Calculated properties

At the HSE06 level, CoGe2N2S2 in C2/m (at 2 GPa) (remark: doubtful: a missing or small moment may come from starting with too little spin, or none) shows a calculated band gap of 0.00 eV.

According to HSE06, ordered Mg<sub>0.75</sub>Zn<sub>0.25</sub>Se in Amm2 (biaxially strained by +1% in the (010) plane) has a calculated band gap of 3.08 eV.

According to PBEsol, Hg<sub>2</sub>SSe<sub>2</sub>Zn in Cmc2<sub>1</sub> (keeping the CdHg<sub>2</sub>SSe<sub>2</sub> lattice) has a calculated band gap of 0.00 eV.

According to HSE06, CsPb2F5 in I4/mmm (-0.8% uniaxial strain along [100]) has a calculated band gap of 4.82 eV.

At the HSE06 level, Cd<sub>4</sub>S<sub>4</sub>SeZn in R3m (biaxially strained by +3.6% in the (0001) plane, cell otherwise fixed) shows a calculated band gap of 1.88 eV.

At the HSE06+D3 level, LiI in P-3m1 (-1% uniaxial strain along [1-100]) shows a calculated band gap of 5.23 eV. When unstrained LiI (NaCl structure, Fm-3m) is measured, the band gap is 6.1 eV.

At the HSE06 level, wurtzite BN (shear strain of +0.75% between the [11-20] and [1-100] directions) shows a calculated band gap of 6.49 eV. Experiment gives unstrained BN (h-BN, P63/mmc) a band gap of 6.1 eV.

At the HSE06 level, SnGeSi6 in P-42m (+2.4% biaxial strain in the (001) plane, other dimensions held) shows a calculated band gap of 0.79 eV.

At the DD-r²SCANH level, GaAlSe3 in Cmc21 shows a calculated band gap of 2.99 eV.

At the HSE06 level, SrPdF6 in R-3 shows a calculated band gap of 4.53 eV.

At the HSEsol level, MoSeTe in P-3m1 shows a calculated band gap of 0.00 eV.

According to r²SCAN-L, N<sub>4</sub>Ta<sub>3</sub>Zr in P-6m2 has a calculated band gap of 0.00 eV.

According to BLYP, Li<sub>3</sub>NbO<sub>4</sub> in Imm2 has a calculated band gap of 3.43 eV.

At the HSE06 level, ordered Zn<sub>0.5</sub>Cd<sub>0.5</sub>S in P-4m2 shows a calculated band gap of 2.37 eV.

At the LC-ωPBE level, CrVO4-type GaO<sub>4</sub>P shows a calculated band gap of 11.21 eV. In experiments on GaO4P (P3121), the band gap is 7.1 eV.

According to HISS, Sn2GeS2Se4 in P3m1 has a calculated band gap of 0.76 eV.